Computed values

Compound	Symmetry	Case	experiment	Method	Result
strontium molybdate(VI)	P-4	-	SrMoO4 (I41/a): bulk modulus 72.6 GPa (adiabatic, Hill average from single-crystal elastic constants, ultrasonic pulse)	DFT-r2SCAN	bulk modulus 66 GPa
Rb2TeS2	C2/c	-	-	DFT-r2SCAN	cell volume per atom 33 Å³/atom
sodium manganese trichloride	R-3	-	volume 23.36 Å³/atom (diffraction)	r2SCAN+rVV10	cell volume per atom 23 Å³/atom
Mn3RhSi	P21	-	-	DFT-PBE	magnetic moment per atom 0.0 μB/atom
Pr4CoIr3O14	R-3m	treated as non-magnetic	-	r2SCAN+U	cell volume per atom 13 Å³/atom
Cs2MnI4	P21/m	-	-	r2SCAN+U+rVV10	cell volume per atom 46 Å³/atom
PuPtAu	Imma	-	-	DFT-PBE	theoretical density 17.31 g/cc; E_hull (compound itself excluded from the hull) 81 meV per atom; E_coh 4.58 eV/atom; electronic density of states at the Fermi level N(E_F) 3.29 per eV per atom
BaSbO2(OH)3	P-1	-	-	r2SCAN+rVV10	bulk modulus 56 GPa